DFT results

Calculations on a neutral Y interstitial in YNbSn (space group P4/nmm) (24-atom cell) with SCAN+rVV10 yield a density of states N(E) averaged over approximately E_F ± 0.4 eV of 0.656 states/eV per atom.
Calculations on the Pt_Ge defect in chalcopyrite zinc germanium arsenide (space group I4̄2d) (1 in 8) with SevenNet-l3i5 (machine-learned potential) yield an energy of substitution of 0.61 eV.
Calculations on the (10-10) surface of CsVMo2O8 (space group P-3m1) (14.7 Å film) with DFT-r2SCAN yield an E_vac − E_VBM of 4.50 eV.
Calculations on CuAg₃Cd₂Ge₂S₄Se₄ (space group C2) with TASK yield a conduction-band effective mass of 0.17 mₑ.
With vdW-DF-C09, we obtain for triiron silicide(0001) (space group P6₃/mmc) (8.1 Å film) (remark: doubtful: it includes the strain energy of another functional's geometry) a surface energy per unit area of 2.54 J m⁻².
Calculations on the Ga_Si⁰ defect (4-fold site) in Ba₂GaAl₄Si₃ (space group P4̄m2) (40-atom cell) with DFT-r2SCAN yield an average outward displacement of the defect's nearest neighbors of 0.037 Å and a maximum host-atom displacement of 0.047 Å.
With WC, we obtain for TiTaMo₂(001) (space group Cmcm) (6.7 Å film) a calculated bandgap of 0.00 eV.
Calculations on the Y_La defect (site 2 of 3) in La₇Rh₃ (space group P6₃mc) (1 in 28) with DFT-HSE06 yield a calculated HOMO-LUMO gap of 0.000 eV.
Calculations on In3GaSe4 (space group R3m) with HSE06+D3(BJ) yield a calculated max. energy gap near E_F of 0.711 eV and a calculated HOMO-LUMO gap of 0.711 eV.
With PET-OMat-S+D3(BJ) (machine-learned potential), we obtain for a 2D sheet of ZrSnS₄ (space group C2/c) (2 layers) a cleavage energy E_cl of 0.37 J m⁻².
Calculations on P substituting for Te (next to 3 Ge and 3 Te) in GeSb2Te4 (space group R-3m) (1 in 16) with DFT-PBEsol yield a density of states N(E) averaged over approximately E_F ± 0.4 eV of 0.466 states/eV per atom.
With DFT-r2SCAN, we obtain for Na₂BiInSe₄ (space group P2/m) a lattice constant a of 7.121 Å, a unit-cell parameter b of 4.098 Å and a lattice constant c of 7.400 Å.
With mBEEF, we obtain for Cd substituting for Mg in Mg2In9Bi (space group P4/mmm) (1 in 4) a density of states N(E) averaged over approximately E_F ± 0.4 eV of 0.418 states/eV per atom.
Calculations on Zr₄Ag (space group I4/mmm) with DFT-HSE06 yield a density of states N(E) averaged over approximately E_F ± 0.4 eV of 0.802 states/eV per atom.
With PBE0, we obtain for the Mn_Ru defect in La₅Ru₃Al₂ (space group I2₁3) (1 in 12) a maximum atom-resolved spin moment of 4.113 Bohr magnetons.
With DFT-HSE06, we obtain for HgZn₃SSe₃(010) (space group Cm) (4.0 Å film) an E_vac − E_VBM of 6.36 eV.
Calculations on the V_Si⁰ defect (site 2 of 3) in Sc₂IrPd₃Si₄ (space group P4̄m2) (40-atom cell, from the pure elements) with DFT-PBEsol yield a formation energy of 1.41 eV.
With DFT (LDA), we obtain for hafnium monosulfide(110) (space group I4₁md) (8.3 Å film) (remark: doubtful: it includes the strain energy of another functional's geometry) a surface energy per unit area of 2.11 J m⁻².
With DFT-HSE06, we obtain for the (010) surface of Ca2SnSe4 (space group Pbam) (11.7 Å film) an electron affinity of 4.26 eV.
Calculations on the Ta_Ti defect in TiNbCo₄Al₂ (space group P4̄m2) (1 in 4) with DFT-PBEsol yield a density of states N(E) averaged over approximately E_F ± 0.4 eV of 0.853 states/eV per atom.
With SOGGA, we obtain for the Sn_Au⁰ defect (6-fold site) in Au₇GaSn₂Sb₂ (space group I4/mmm) (24-atom cell, from the pure elements) (remark: doubtful: it includes the strain energy of another functional's geometry) a formation energy of 0.16 eV.
With DFT-PBEsol, we obtain for the Oᵢ⁰ defect in Ti₅Si₃N (space group P6₃/mcm) (36-atom cell) a density of states N(E) averaged over approximately E_F ± 0.4 eV of 0.506 states/eV per atom.
Calculations on Pt₅S₄ (space group P2₁/c) with DFT-HSE06 yield a calculated bandgap of 0.00 eV.
Calculations on Cl substituting for O in BeO (space group F-43m) (1 in 27) with DD-RSH-CAM yield a calculated max. energy gap near E_F of 9.805 eV and a calculated HOMO-LUMO gap of 0.000 eV. When undoped BeO (wurtzite, P63mc) is measured, the band gap is 10.6 eV.